rock-salt silver monochloride | r2SCAN+rVV10 | enthalpy of formation: -0.67 eV atom⁻¹; vs observed: formation enthalpy -127 kJ/mol (298.15 K)
LiCaAlF6 in P-31c | HSE06+D3 | enthalpy of formation: -3.77 eV atom⁻¹
monazite neodymium(III) phosphate | r2SCAN+rVV10 | enthalpy of formation: -3.32 eV atom⁻¹; vs observed: formation enthalpy -1965 kJ/mol (monazite, powder, 298.15 K, high temperature drop solution calorimetry)
NiAs-type SnPt | BEEF-vdW, with its ensemble's spread | enthalpy of formation: -0.53 eV atom⁻¹; vs observed: formation enthalpy -117 kJ/mol, or -0.607 eV/atom (NiAs type, 298 K)
GGG garnet | LDA | enthalpy of formation: -2.86 eV atom⁻¹
corundum-type Nb$_{2}$Mg$_{4}$O$_{9}$ | r²SCAN | enthalpy of formation: -3.00 eV atom⁻¹; vs observed: formation enthalpy -4424 kJ/mol, or -3.057 eV/atom (powder, DSC heat of reaction of MgO with Nb2O5)
Heusler SnMnNi$_{2}$ in Fm$\bar{3}$m | revPBE | enthalpy of formation: -0.17 eV atom⁻¹; vs observed: formation enthalpy -118.8 kJ/mol (298 K, direct reaction calorimetry)
sodium iridate in C2/m | r2SCAN+rVV10, corrected for spin-orbit coupling | enthalpy of formation: -1.43 eV atom⁻¹
Zn$_{2}$MoO$_{7}$Se in P2$_{1}$ | PBE+U | enthalpy of formation: -1.67 eV atom⁻¹
InGdBa$_{2}$Se$_{5}$ in Cmc2$_{1}$ | r2SCAN+D4 | enthalpy of formation: -1.92 eV atom⁻¹
NbAu2 in P6/mmm | SCAN | enthalpy of formation: -0.31 eV atom⁻¹
RhLa in Cmcm | MS2 | enthalpy of formation: -0.62 eV atom⁻¹; vs observed: formation enthalpy -113 kJ/mol (298 K, high temperature calorimetry)
CsCl-type TmCd in Pm-3m | r2SCAN0 | enthalpy of formation: -0.38 eV atom⁻¹
alpha-trimagnesium dibismuthide in P$\bar{3}$m1 | SCAN | enthalpy of formation: -0.27 eV atom⁻¹; vs observed: formation enthalpy -36.5 kcal/mol
pseudowollastonite-type strontium metasilicate | revTPSS | enthalpy of formation: -3.07 eV atom⁻¹; vs observed: formation enthalpy -389.8 kcal/mol (298 K)
scheelite lithium gadolinium tetrafluoride | r2SCAN0 | enthalpy of formation: -4.09 eV atom⁻¹
LaB6 in Pm-3m | PBE+D3 | enthalpy of formation: -0.58 eV atom⁻¹; vs observed: formation enthalpy -400 kJ/mol (cubic hexaboride)
bismuth silicon oxide in I23 | HSE06 | enthalpy of formation: -1.29 eV atom⁻¹
jamesonite FePb$_{4}$Sb$_{6}$S$_{14}$ | MS2 | enthalpy of formation: -0.38 eV atom⁻¹
dolerophanite (copper(II) oxysulfate) | PBE | enthalpy of formation: -0.90 eV atom⁻¹; vs observed: formation enthalpy -223.8 kcal/mol (single crystal, 298 K)
MoI2 in Cmce | r2SCAN+U+rVV10, corrected for spin-orbit coupling | enthalpy of formation: -0.12 eV atom⁻¹; vs observed: formation enthalpy -105 kJ/mol
Ruddlesden-Popper distrontium titanate in I4/mmm | HSE06+D3 | enthalpy of formation: -3.29 eV atom⁻¹; vs observed: formation enthalpy -2288 kJ/mol (298 K, Kubaschewski's thermochemical tables)
dinickel silicide in Pnma | LDA | enthalpy of formation: -0.65 eV atom⁻¹; vs observed: formation enthalpy -33.6 kcal/mol (δ, orthorhombic)
Au$_{2}$LaGe$_{2}$ in I4/mmm | PBE+D3 | enthalpy of formation: -0.63 eV atom⁻¹
zabuyelite (Li2CO3) in C2/c | MACE-MPA-0 (a learned potential that was trained on PBE), at its own relaxed structure and not DFT's | enthalpy of formation: -1.85 eV atom⁻¹; vs observed: formation enthalpy -2.1003 eV/atom (298 K)
CsVO3 in Pbcm | LDA | enthalpy of formation: -2.60 eV atom⁻¹
beta-uranic oxide | r²SCAN | enthalpy of formation: -3.17 eV atom⁻¹; vs observed: formation enthalpy -1225 kJ/mol (β, 298 K)
orthorhombic dibarium silicate in Pnma | LDA | enthalpy of formation: -3.34 eV atom⁻¹; vs observed: formation enthalpy -3.3644 eV/atom (orthorhombic, 298 K)
Mo$_{5}$Ge$_{3}$ in P6$_{3}$/mcm | HSE06 | enthalpy of formation: -0.01 eV atom⁻¹
Cs2AgBiBr6 in Fm-3m | HSE06 | enthalpy of formation: -1.25 eV atom⁻¹
marcasite-type osmium diphosphide in Pnnm | PBE | enthalpy of formation: -0.54 eV atom⁻¹; vs observed: formation enthalpy -31.5 kcal/mol (298 K)
Cr$_{2}$ZnSe$_{4}$ in Fd$\bar{3}$m | r2SCAN+rVV10 | enthalpy of formation: -0.86 eV atom⁻¹